Simulation summary

SrZnSi$_2$O$_6$ (space group P1)
functional: DFT-PBE
volume: 14 Å³/atom

CuHgSeCl (space group Pbam)
functional: r²SCAN+rVV10
volume: 23 Å³/atom
lab value: volume = 23.54 Å³/atom (diffraction)

MgIn$_2$Se$_4$ (space group R$\bar{3}$m)
functional: DFT-PBE
volume: 30 Å³/atom

Na2PtBr6 (space group P-31m)
functional: r²SCAN+rVV10
volume: 30 Å³/atom